## CdPb<sub>3</sub>SSe<sub>3</sub> (#160)
DFT (PBEsol) results
computed smallest valence-to-conduction band gap at the same k-point: 0.338 eV

## ordered GaTe<sub>0.25</sub>Se<sub>0.75</sub> (#156), [11-20] axis strained uniaxially by -1.2%
PBE0@PBE results
computed smallest valence-to-conduction band gap at the same k-point: 1.960 eV

## Cd<sub>3</sub>STe<sub>2</sub> (#8), 2 GPa
HSE06@PBE results
computed smallest valence-to-conduction band gap at the same k-point: 1.029 eV

## ordered Ga<sub>0.5</sub>Al<sub>0.5</sub>N (#156), ε<sub>biax</sub> = +2.4% in the (0001) plane, all other strains zero
DFT (PBE) results
computed smallest valence-to-conduction band gap at the same k-point: 2.307 eV

## Mg<sub>6</sub>S<sub>4</sub>SeTe (#156)
HSEsol results
computed smallest valence-to-conduction band gap at the same k-point: 1.962 eV

## Bi4S3Te3 (R3m), +1% biaxial strain in the (0001) plane, other dimensions held
PBE0 results
computed smallest valence-to-conduction band gap at the same k-point: 1.162 eV
expt.: unstrained Bi2Te1.5S1.5 (alloy, R-3m): band gap 0.2 eV (ARPES at 10-80 K)

## SrZrO3 (Pnma), +0.75% biaxial strain in the (001) plane
HSE06@PBE results
computed smallest valence-to-conduction band gap at the same k-point: 5.747 eV

## InGaAlP3 (P3m1)
HSE06@PBE results
computed smallest valence-to-conduction band gap at the same k-point: 1.943 eV